Computed values

r²SCAN run on 4H-SiC, interstitial H next to a vacancy on the Si sublattice, 4H polytype, charge -3, Cs symmetry, atom: the defect's H, with 1 C as neighbours (remark: further local modes may be missing) finished: single-atom spring constant k_max along the stiffest direction with all other atoms clamped = 29.6 eV/Å², second-largest eigenvalue of the single-atom Hessian (all other atoms frozen) = 3.40 eV/Å², smallest eigenvalue of the on-site force-constant matrix with all other atoms held fixed = 3.31 eV/Å², H − D isotopic difference in harmonic zero-point vibrational energy (ZPVE) = 84 meV
B3LYP-D4/C-PCM run on TS2 structure for aqueous-phase Si–Ge scission of SiH(GeH₃)(OH)-GeH₃ (a molecular model of SiGe) by the HF₂⁻ anion, 3 further explicit waters, etchant at 1 mol/L, associative path; at this point: Si-Ge breaks finished: Si(central)–Ge(leaving) bond length = 3.088 angstrom, imaginary frequency magnitude = 61 cm⁻¹
RPBE run on Au (Fm-3m) finished: lattice parameter a = 4.200 angstrom [experiment: a = 4.08 Å (fcc)]
DD-PBE0 on HSE06 geometries run on low quartz (SiO₂), Mg incorporated on the Si sublattice next to As incorporated on the Si sublattice, charge 0, spin 1/2, about C1 symmetry, nucleus: As with 4 O at 1.62 to 1.70 Å, part of the defect, 4.19 Å from the atom with the most spin (remark: HSE06, which gave the structure, may spread the hole too far; the isotropic part lacks core polarization) finished: ⁷⁵As isotropic hyperfine coupling constant a_iso = -2.24 MHz, ⁷⁵As anisotropic HFCC (A∥ − A_iso)/2 = 0.13 MHz
r²SCAN+rVV10 run on rearranged form of bare C54-TiSi2(001), after adsorbing 0.6 Cl per nm², 1.57 nm² cell (remark: a rebuilt layer, which a real surface needn't reach) finished: WF = 4.59 eV, Δφ vs. the unmodified surface = 0.09 eV
r²SCAN+rVV10 run on a single Ru adatom on Mo(100) (remark: this method missed its lab check on metal adatoms; the slab's magnetism may be an artefact) finished: E_ads (vs. isolated atom, negative = bound) = -6.387 eV
r²SCAN+rVV10 on r²SCAN geometries run on added Mg atom in organosilicate glass (SiCOH), methyl-to-silicon ratio 2:3, mean over cells' lowest sites (remark: not checked against measurements; the glass is a bond-switching model) finished: (2+/0) thermodynamic transition level above the valence band edge = 3.39 eV
HSE06-D3//r²SCAN+rVV10 run on MeOH adsorbed on bare rutile SnO2(110), coverage 0.78 per nm², intact (remark: depends on the slab's thickness) finished: binding energy to the surface (negative if bound) = -1.81 eV
r²SCAN+rVV10 run on α-Al₂O₃(0001) (initially bare) at a coverage of 2.9 HCl/nm², 1.37 nm² cell finished: average Bader charge on added H atoms coordinated to 1 O = 0.63 e, average H–O distance for added H with 1 bonded O neighbours = 0.973 angstrom
DD-PBE0 run on F on O's site in amorphous In-Ga-Zn oxide (In:Ga:Zn = 1:2:1), at an O site originally bonded to Ga at 1.84 Å, Ga at 1.93 Å, In at 2.10 Å, Zn at 2.30 Å (remark: a learned potential made the glass; not checked against measurements; one site in one model) finished: (+/-) thermodynamic transition level below the conduction band edge = 0.13 eV
ωB97X-D3(BJ) run on gaseous SiH(OMe)2⁺, singlet, cation of: hydridodimethoxosilicon finished: r(Si-H) (center to ligand) = 1.454 angstrom, r(Si-O) (center to ligand) = 1.554 angstrom, bond angle ∠(H–Si–O) = 116 degrees, O–Si–O valence angle = 128 degrees
r²SCAN run on amorphous InGaZnO_x (In/Ga/Zn molar ratio 3/1/2), O atom (bonded to 3 In and 1 Zn; 3.26 Å from the defect) at interstitial H (charge +1; as a hydroxyl; nearest metals Ga at 2.4 Å, In at 2.6 Å, In at 2.6 Å, Zn at 2.7 Å and In at 2.8 Å) (remark: not checked against measurements; a learned potential made the glass; without the cell's charged background, about 0.2 eV higher per unit of positive charge; with the core hole its sign may differ) finished: initial-state chemical shift of the O 1s binding energy from its mean in the defect-free film = 0.10 eV, initial-state ΔBE(O 1s) vs. the same atom without the defect = 0.25 eV
PBEsol on rescaled r²SCAN geometries run on Al3Sc (Pm-3m), free-standing 1.68 nm diameter [111] nanowire, 92 atoms per repeat, as Al69Sc23, 300 K, current along the wire (remark: not checked against measurements; the k-mesh may miscount a channel) finished: conductance in the ballistic limit = 5.69 G₀, Sharvin conductance per unit area = 0.200 ×10¹⁵ S/m², (G_bal/A)/(G_bal/A)_bulk = 0.364, electrical conductivity normalized to the bulk value for the same constant relaxation time = 0.0756
ωB97M-V//ωB97X-D3(BJ) run on the gas-phase dissociation POF3 → POF2 + F (remark: not checked against measurements) finished: ΔE_diss(0 K) = 6.05 eV
harmonic transition-state theory on RPBE//rev-vdW-DF2 run on dissociation of adsorbed H₂O into adsorbed OH and an adsorbed H atom on Si-terminated MnP-type RhSi(011) (axes b < a < c) finished: log10 of the forward rate coefficient in s⁻¹ at 200 °C = 9.8, log10 of the forward rate coefficient in s⁻¹ at 300 °C = 10.3, log10 of the forward rate coefficient in s⁻¹ at 400 °C = 10.6, log₁₀(k_−1/s⁻¹), reverse step, per site with θ = 1 for each reacting adsorbate, T = 300 °C = 1.9, reactive sticking coefficient at 300 °C (log10) = -3.3
r²SCAN+SOC + Boltzmann transport with a constant relaxation time run on Hf₂Co (Fd3̄m, no. 227), r2SCAN structure (remark: the same calculation in r2SCAN missed its lab check on Hall coefficients for a constant mean free path) finished: ordinary RH at 295 K (low-field limit, negative if electron-like) = 0.885 ×10⁻¹⁰ m³/C
LDA on r²SCAN+rVV10 geometries run on slab model of the monoclinic HfO₂ (110) surface (P21/c, free-standing, 8 cation layers), with 1 HF taken up on each face per 38 Å² cell (remark: not checked against measurements) finished: surface energy (mean of both faces, relative to the crystal and free HF at 0 K) = 0.61 J m-2, energy above the monoclinic bulk (space group P21/c), with HF referenced to the free molecule at 0 K = 181.6 meV per cation, adsorption energy per HF relative to the bare film (negative if favorable) = -2.610 eV
B2GP-PLYP-D3(BJ)//ωB97X-D3(BJ) run on gaseous IrI(CO), name: carbonyliodoiridium (remark: not checked against measurements; probably a little low, as the bonds to iodine come out too short) finished: VDE (anion) = 3.60 eV
PBE0-D3(BJ) run on gaseous Ge(mmp)2, mmp: 1-methoxy-2-methyl-2-propoxo finished: shortest center-to-ligand Ge-O distance = 1.854 angstrom, maximum Ge-O distance between the central atom and its ligands = 2.357 angstrom, intrinsic atomic orbital partial charge on the central germanium = 0.76 e, Bader partial charge on the Ge centre = 1.32 e
DD-PBE0 on HSE06 geometries run on InGaZnO₄ (P2/m, no. 10), N incorporated on the O sublattice next to Al incorporated on the Zn sublattice, Ga and Zn ordered in rows, charge +1, spin 1/2, on the O site with 2 Ga and 2 Zn at a mean 2.03 Å, about Cs symmetry, nucleus: Ga with 4 O at 1.87 to 2.17 Å and 1 N at 1.96 Å, 1.96 Å from the atom with the most spin, mean of 2 alike finished: e²qQ/h for ⁶⁹Ga = 12.8 MHz, integrated spin magnetization in the atom's Voronoi volume = -0.008 electrons
ωB97X-D3(BJ) run on gaseous TeO3, name: tellurium trioxide finished: vibrational wavenumber in the harmonic approximation (mode 1 out of 6, lowest first) = 189 cm⁻¹, vibrational wavenumber in the harmonic approximation (mode 2 out of 6, lowest first) = 261 cm⁻¹, vibrational wavenumber in the harmonic approximation (mode 3 out of 6, lowest first) = 263 cm⁻¹, vibrational wavenumber in the harmonic approximation (mode 4 out of 6, lowest first) = 884 cm⁻¹, vibrational wavenumber in the harmonic approximation (mode 5 out of 6, lowest first) = 939 cm⁻¹, vibrational wavenumber in the harmonic approximation (mode 6 out of 6, lowest first) = 939 cm⁻¹
GGA-PBEsol run on Cl interstitial in an Mo(110)/amorphous Al₂O₃/Mo(110) stack, 2.6 Å from the electrode's outer plane at interface 1, 8.9×10¹³ per cm² (remark: one site in one model; only its sign was checked against measurements) finished: ΔΦB,n (> 0 when the effective work function increases) = 0.17 eV
r²SCAN run on 3C-SiC (F-43m) with B on 3.12% of the Si sites (1.5×10²¹ cm⁻³), periodic array of neutral dopants, at the undoped r2SCAN lattice, no spin-orbit coupling (remark: the same calculation in HSE06 missed its lab check) finished: Drude effective mass for an equal density of holes in the rigid bands of the undoped host = 0.711 m₀, unscreened plasma frequency ħω_p (rigid-band model of the undoped host, same hole density) = 1.71 eV
PBE0-D3(BJ)/SMD//B3LYP-D4 run on hydrolysis of the Si–Sn bond in the SiGeSn cluster model Si(OH)₃-SnH₃ by H2O in aqueous solution, 3 further explicit waters, in pure water, associative path (remark: this method missed its lab check) finished: ΔG‡(25 °C, largest rise from reactants or any earlier minimum) = 59.9 kJ/mol, log10 of the Eyring rate constant per bond (s⁻¹) in pure water at 25 °C = 2.3
r²SCAN-D4//ωB97X-D3(BJ) run on dissociative electron capture by BH(OH)₂ in the gas phase giving BH(OH) + OH⁻ (remark: not checked against measurements) finished: Eth (thermochemical, 0 K) = 4.52 eV
PBE0-D3(BJ)//ωB97X-D3(BJ) run on gas-phase dissociative electron attachment e⁻ + SnMe2(CF3) → SnMe(CF3) + CH3⁻ (remark: not checked against measurements) finished: Eth (thermochemical, 0 K) = 1.71 eV
r²SCAN ΔSCF on r²SCAN+rVV10 geometries run on clean Si-Co-Si trilayer-terminated CoSi₂(111), F atom (bonded to Si of the surface; one of 3 alike) of reacted SF4 (split into FS (on Co and Si) and 3 × F (on Si)), coverage 0.91 per nm² (remark: not checked against measurements; other products may be lower) finished: F 1s XPS chemical shift (work function of the adsorbate-free surface added) from the average of the chemically distinct F atoms bonded to S in gas-phase SF₄ = -3.84 eV, initial-state part of the F 1s shift (relative to F bonded to S in gaseous SF4, the mean over its unlike such atoms, after adding the adsorbate-free surface's work function) = -1.26 eV, final-state (screening) part of the F 1s shift (relative to F bonded to S in gaseous SF4, the mean over its unlike such atoms, after adding the adsorbate-free surface's work function) = -2.58 eV
RPBE on r²SCAN+rVV10 geometries run on single Bi atom on free-standing monolayer 1H-MoTe₂ with a single Mo vacancy (remark: not checked against measurements; a trap on the path costs more to leave; leaving the opening costs more) finished: through-plane migration barrier across the sheet from the landing site = 1.37 eV
r²SCAN+rVV10 + harmonic transition-state theory on rescaled r²SCAN geometries and vibrations run on TiSi (Pnma), O migration by the interstitial mechanism, in the fastest direction, along [010], under 1 bar each of H2O and H2, as if the solution stayed dilute and no compound formed (remark: not checked against measurements) finished: common logarithm of the permeability coefficient in atoms per metre per second at 100 °C = -1.4, common logarithm of the permeability coefficient in atoms per metre per second at 400 °C = 8.2, common logarithm of the permeability coefficient in atoms per metre per second at 800 °C = 12.8
GGA-PBEsol run on rutile TiO2 with 1 Al for Ti and 1 F for O in 8 formula units, lowest arrangement found, (110) film at +2% biaxial strain, space group P1, the ideal rutile cell's axes a ≤ b (remark: not checked against measurements; undoped rutile TiO2 comes out much too soft; includes local shifts around the defects) finished: average a-axis polar displacement of titanium atoms = 0.001 angstrom, b component of the average Ti polar displacement = 0.014 angstrom, polar displacement parallel to c averaged over titanium sites = 0.002 angstrom
PBEsol ΔSCF on r²SCAN geometries run on amorphous Al2O3 between W(110) electrodes with 6.2 more O per nm², O atom (bonded to 1 Al at 1.81 Å and 3 W at 2.03 to 2.15 Å; 3.0 Å from the defect's centre; 1.1 Å outside the electrode's outer plane) at Cl on O's site (1.8 Å into the amorphous Al2O3 from the electrode's outer plane) in a stack (remark: atoms' shifts narrowly missed their lab check; one small model of the interface; the stack has a lower, rebuilt form; includes a wider rearrangement of the stack; atoms move off their sites) finished: O 1s core-level shift relative to the same atom in the defect-free structure = 0.80 eV, initial-state component of the O 1s CLS vs. the same atom in the defect-free cell = 0.90 eV, contribution of final-state screening to the oxygen 1s XPS shift compared with the same atom without the defect = -0.10 eV
B2GP-PLYP-D3(BJ)//ωB97X-D3(BJ) run on gas-phase dissociation InMe(NEt2) → In(NEt2) + CH3 (remark: not checked against measurements) finished: ΔE_diss(0 K) = 0.64 eV